Simulation summary

## NiSiO3 (space group R-3), -2.25% uniaxial strain along [0001], other dimensions held
PBEsol+U results
magnetic moment: 0.40 Bohr magnetons per atom

## CrRbS<sub>2</sub> (space group R3m, #160), -2% (10-10) biaxial strain
HSE06 results
magnetic moment: 0.75 Bohr magnetons per atom

## BaSrCrTaO6 (space group F-43m), at 8 GPa
HSE06 results
remark: not the ground state
magnetic moment: 0.30 Bohr magnetons per atom

## MoV<sub>2</sub>S<sub>5</sub>Te (space group P3m1, #156), lattice parameters set to W<sub>2</sub>MoS<sub>5</sub>Te values
HSE06+D3(BJ) results
magnetic moment: 0.24 Bohr magnetons per atom

## PdCu<sub>2</sub>Ti (space group P4/mmm, #123)
r2SCAN results
magnetic moment: 0.41 Bohr magnetons per atom

## BaEu4Y (space group P4/mmm)
r2SCAN results
remark: doubtful: it relaxed to a cell whose proportions differ from the given one's by over 8%
magnetic moment: 5.07 Bohr magnetons per atom

## AuCo<sub>4</sub>Sc (space group F-43m, #216)
PBEsol results
magnetic moment: 0.92 Bohr magnetons per atom

## PbFeF<sub>6</sub> (space group R-3, #148), lattice parameters set to FeSnF<sub>6</sub> values
r2SCAN results
magnetic moment: 0.51 Bohr magnetons per atom

## RhCo<sub>4</sub> (space group I4/m, #87), biaxially strained by +2% in the (001) plane, cell otherwise fixed
LDA results
magnetic moment: 1.51 Bohr magnetons per atom

## alpha-oxygen (O), pressure: 3 GPa
Hartree-Fock results
magnetic moment: 1.00 Bohr magnetons per atom

## ordered MnSb<sub>0.2</sub>As<sub>0.8</sub> (space group Immm, #71)
PBEsol results
magnetic moment: 1.75 Bohr magnetons per atom

## Ga<sub>3</sub>ZnMn<sub>4</sub>Ge<sub>4</sub> (space group Amm2, #38)
PBEsol results
magnetic moment: 0.61 Bohr magnetons per atom

## Ga<sub>2</sub>FeTe<sub>4</sub> (space group P-42m, #111), uniaxial strain ∥ [001]: -1.2%
WC results
remark: not the ground state
magnetic moment: 0.56 Bohr magnetons per atom

## IrNaF<sub>6</sub> (space group R-3, #148), uniaxial strain ∥ [1-100]: +3%
PBEsol+SOC results
magnetic moment: 0.15 Bohr magnetons per atom

## Nb3Ru6MnFe2 (space group Immm)
r2SCAN results
magnetic moment: 1.18 Bohr magnetons per atom

## Ti<sub>2</sub>WS<sub>5</sub>Te (space group P3m1, #156)
rVV10 results
magnetic moment: 0.01 Bohr magnetons per atom

## pyrochlore Lu2V2O7 (space group Fd-3m), at 9 GPa
HSE06 results
magnetic moment: 0.18 Bohr magnetons per atom
observed: Lu2V2O7 (Fd-3m): net moment 0.176 μB/atom (at 5 K, by magnetisation measurements, on a polycrystal)

## ordered Fe<sub>3</sub>Al<sub>0.5</sub>Ga<sub>0.5</sub>Ge<sub>2</sub> (space group Immm, #71)
r²SCAN+rVV10 results
magnetic moment: 0.99 Bohr magnetons per atom

## ZnCoMn<sub>2</sub> (space group P4mm, #99)
PBEsol results
remark: doubtful
magnetic moment: 0.36 Bohr magnetons per atom

## Ga<sub>2</sub>Ir<sub>6</sub>YGd<sub>3</sub> (space group R3m, #160)
HSE06 results
magnetic moment: 1.77 Bohr magnetons per atom

## Ni<sub>2</sub>FeS<sub>4</sub> (space group C2/m, #12)
optB86b-vdW results
magnetic moment: 0.29 Bohr magnetons per atom

## ZnFe<sub>2</sub>MnN (space group P4/mmm, #123), -1% (110) biaxial strain
vdW-DF-C09 results
magnetic moment: 1.07 Bohr magnetons per atom

## B2 MnNi, uniaxial strain ∥ [111]: +4.5%
HSE06 results
magnetic moment: 2.50 Bohr magnetons per atom

## TiCrNaS<sub>4</sub> (space group Cm, #8), pressure: 5 GPa
HLE17 results
magnetic moment: 0.43 Bohr magnetons per atom